Computed values

## cubic Be4 O1 Se3 (space group #215), -2% uniaxial strain along [110]
GGA-PBEsol results
remark: without LO-TO splitting
maximum zone-center phonon frequency (no LO-TO splitting): 656 cm⁻¹

## tetragonal O1 Sb2 Sr4 (space group #107), +1% uniaxial strain along [001]
r²SCAN results
remark: without LO-TO splitting
maximum zone-center phonon frequency (no LO-TO splitting): 296 cm⁻¹

## tetragonal zinc orthosilicate (space group #121), -0.5% uniaxial strain along [001]
DFT-LDA results
mean atomic volume: 11.6 Å3/atom
experiment: unstrained Zn2SiO4 (R-3): volume = 12.52 Å³/atom (diffraction)

## trigonal Ga1 Sb1 Sn1 (space group #164), -3% uniaxial strain along [1-100]
LAK results
D(E) averaged from about 0.2 eV below to about 0.2 eV above E_F: 0.015 states/eV per atom

## pyrite-type silicon(IV) oxide, at 1.5 GPa
HSE results
remark: without LO-TO splitting
maximum zone-center phonon frequency (no LO-TO splitting): 847 cm⁻¹
experiment: SiO2 (rutile (stishovite), P42/mnm) at ambient pressure: highest zone-centre phonon = 967 cm⁻¹ (Raman scattering)

## Ti3WO8 (space group Immm)
r²SCAN results
ΔH_f: -2.98 eV/atom

## A15 vanadium-gallium, +3.6% shear strain between [110] and [001]
GGA-PBEsol results
remark: without LO-TO splitting
maximum zone-center phonon frequency (no LO-TO splitting): 268 cm⁻¹

## cubic Cu2 Li1 Si1 (space group #225), at 5 GPa
GGA-PBEsol results
D(E) averaged from about 0.2 eV below to about 0.2 eV above E_F: 0.214 states/eV per atom
Fermi-surface average of v_F: 10.90 10⁵ m/s
G_VRH: 69.71 GPa
Hill-averaged Young's modulus: 179.6 GPa
elastic tensor component C11: 181.8 GPa
elastic tensor component C12: 121.0 GPa

## Cs2TeCl4I2 (space group I4/mmm), at 4.5 GPa
DFT-LDA results
theoretical E_g: 0.99 eV

## tetragonal Ru3 Zn1 (space group #123)
r²SCAN results
crystal density: 11.31 g/cc
mean nearest-neighbour (NN) spacing: 2.648 Å
unit-cell edge length a: 2.716 Å
c lattice constant: 7.337 Å
mean bond length between the Ru site and its 12 nearest neighbours: 2.672 Å

## orthorhombic ordered ZnBr1.75Cl0.25 (space group #42)
HSE06+D3(BJ) results
highest Γ-point phonon frequency of the simulation cell: 276.3 cm⁻¹
energy relative to the composition-weighted average of ZnCl2 and ZnBr2 in their P42/nmc forms: 1.733 meV atom⁻¹

## cubic Br6 Cs2 Mn1 Sr1 (space group #225)
HSEsol results
net spin moment: 0.50 μ_B/atom

## tetragonal In1 Ni2 Zn1 (space group #123)
DFT-LDA results
D(E) averaged from about 0.2 eV below to about 0.2 eV above E_F: 0.547 states/eV per atom
Fermi-surface average of v_F: 4.875 10⁵ m/s

## La6Te4SO (space group C2/m)
r²SCAN results
mean atomic volume: 29.5 Å3/atom

## Pb3Ge3S2Se2Te2 (space group Cm)
GGA-PBEsol results
remark: doubtful
reciprocal of the direction-averaged inverse hole effective mass: 0.230 m₀

## trigonal C5 Hf1 Si4 (space group #156)
SevenNet-0 (machine-learned potential) results
remark: doubtful: the cell is unstable against strain in DFT
elastic tensor component C44: 44.58 GPa
Poisson's ratio (Hill): 0.330

## orthorhombic Al2 Ga1 N4 Sc1 (space group #25)
WC results
conduction-band effective mass: 0.51 m₀

## BeAg2SiTe4 (space group I-4)
GGA-PBEsol results
theoretical E_g^dir: 0.939 eV

## tetragonal Nb2 Rh3 V1 (space group #123), on the lattice of TaNb2Rh3
GGA-PBEsol results
minimum optical phonon frequency ω_min at the Γ point (imaginary modes negative): 73.38 cm⁻¹

## monoclinic Ag5 Ba2 S6 Y1 (space group #12), +1% biaxial strain in the (010) plane, other dimensions held
GGA-PBEsol results
mean nearest-neighbour (NN) spacing: 2.607 Å
smallest first-neighbour distance of sulfur: 2.380 Å
maximum distance from S to its first-shell neighbors: 3.259 Å

## triclinic Bi3 O10 Sb1 Si2 (space group #1)
r²SCAN results
ε_∞ (isotropic average): 4.442
long-wavelength index of refraction (isotropic average): 2.108

## monoclinic Al1 Ca3 Ga2 Nb1 O14 Si2 (space group #5), +1% uniaxial strain along [100]
r²SCAN results
static dielectric constant: 20.2

## InGa3P3Sb (space group P3m1), +0.8% biaxial strain in the (11-20) plane
r2SCAN+D3(BJ)-ATM+SOC results
mean atomic volume: 23.7 Å3/atom

## Na2SrSnBr6 (space group R3)
r²SCAN results
minimum optical phonon frequency ω_min at the Γ point (imaginary modes negative): 45.61 cm⁻¹
ε_∞ (isotropic average): 3.351
long-wavelength index of refraction (isotropic average): 1.831
linear birefringence (e-ray index minus o-ray index): -0.007

## V6CN2 (space group P312)
GGA-PBEsol results
ΔH_f: -0.95 eV/atom

## tetragonal Cu1 Ru1 (space group #99)
PET-OMat-S (machine-learned potential) results
mean atomic volume: 13.0 Å3/atom

## tetragonal F4 Rb2 V1 (space group #139)
r²SCAN results
ΔH_f: -3.05 eV/atom

## tetragonal Mg1 Na1 P1 (space group #129)
r²SCAN results
ΔH_f: -0.77 eV/atom

## tetragonal Cu1 F2 K1 (space group #122)
HSE results
theoretical E_g: 2.01 eV

## monoclinic Al5 As5 In1 Sb1 (space group #8)
r2SCAN+SOC results
remark: doubtful: it includes the strain energy of another functional's geometry
ΔH_f: -0.26 eV/atom

## hafnon (hafnium(IV) silicate), +1% biaxial strain in the (110) plane
HSE results
perpendicular strain ε_⊥ along the (110) normal: -1.153 %

## monoclinic Ag2 Au1 Pd5 (space group #10)
PET-OMat-S (machine-learned potential) results
G_VRH: 45.03 GPa
Hill-averaged Young's modulus: 122.1 GPa
Poisson's ratio (Hill): 0.356
isotropic aggregate V_P: 4.072 km s⁻¹
S-wave velocity of the polycrystalline material: 1.926 km s⁻¹
Debye temperature from elastic constants: 255.2 K